Simulation summary

Calculations on ScFeO3 (R-3c) with rigid-ion Morse (force field) yield an atomic volume of 10.8 Å^3/atom. With HSE06+D3, we obtain for CIN (Pmmn, #59) an atomic volume of 28.9 Å^3/atom. With PBEsol, we obtain for anti-CdI2-type tantalum hemicarbide a ΔH_f of -0.67 eV per atom. When Ta2C (P-3m1) is measured, the formation enthalpy is -208.4 kJ/mol (298.15 K). Calculations on SnV2Te4 (C2/m) with PET-OMat-S (machine-learned potential) yield a bulk modulus of 33 GPa. Calculations on HgZn5Te6 (P3m1, #156) with SevenNet-l3i5 (machine-learned potential) yield a ΔH_f of -0.42 eV per atom. With rigid-ion Morse (force field), we obtain for rutile tin dioxide (P42/mnm, #136) (under uniaxial strain of +1.6% in the [110] direction) a strain energy E_s of 3.561 meV/atom and a stress along the uniaxial loading direction (positive for tension) of 5.866 GPa. With MEAM (force field), we obtain for CoCu (Amm2) a softest optical mode frequency at q = 0 (negative if unstable) of 110.2 cm^-1. With HSE06+D3, we obtain for arsenic trichloride (AsCl3) (R-3, #148) (under 3 GPa pressure) a relative change in volume ΔV/V_0 of -26.88 %. Calculations on Mg4LaGa3 (P4/mmm, #123) with HISS (remark: without LO-TO splitting) yield a top zone-centre optical mode of 277 cm^-1. Calculations on anti-K2NiF4-type K4OBr2 (under uniaxial strain of +2% in the [110] direction) with r2SCAN yield an a of 5.176 Å, a lattice parameter c of 16.48 Å, a density ρ of 2.499 g/cm^3, a mean nearest-neighbour distance of 2.782 Å, a smallest first-neighbour distance of bromine of 3.322 Å and a maximum distance from Br to its first-shell neighbors of 3.716 Å. Measurements on unstrained K4OBr2 (I4/mmm) find a = 5.145, c = 16.527 Å (structure determination). Calculations on Cs2U2O7 (C2/m) (+2.25% biaxial strain in the (001) plane, other dimensions held) with HSE06 yield a theoretical band gap of 3.54 eV. Calculations on CoRh3P4S4 (R3, #146) with PET-OMat-S (machine-learned potential) yield a ΔH_f of -0.69 eV per atom. Calculations on SnSi2C3 (P3m1) with PET-MAD-S 1.6 (machine-learned potential) (remark: doubtful: it includes the strain energy of another functional's geometry) yield a ΔH_f of 0.65 eV per atom. With PBEsol, we obtain for Rh2Al3 (Fddd, #70) a DOS within ~0.2 eV of E_F of 0.264 states/eV per atom and a ΔE (vs. I4/mmm phase) of 27.62 meV/atom. With PET-MAD-S 1.6 (machine-learned potential), we obtain for Hf3CdC2 (P63/mmc, #194) a stiffness matrix element C44 of 49.47 GPa, a Poisson's ratio (Voigt–Reuss–Hill average) of 0.270, a longitudinal wave velocity of the polycrystalline aggregate of 4.539 km/s, a polycrystalline transverse sound velocity of 2.549 km/s and a Debye characteristic temperature from elastic data of 336.8 K. With r2SCAN+D3(BJ), we obtain for Nb5Te2 (I4/mmm, #139) a density ρ of 8.195 g/cm^3, a mean nearest-neighbour distance of 2.866 Å, an a of 3.441 Å, a lattice parameter c of 24.63 Å and a first-shell ⟨d⟩ at the Nb site of 3.072 Å.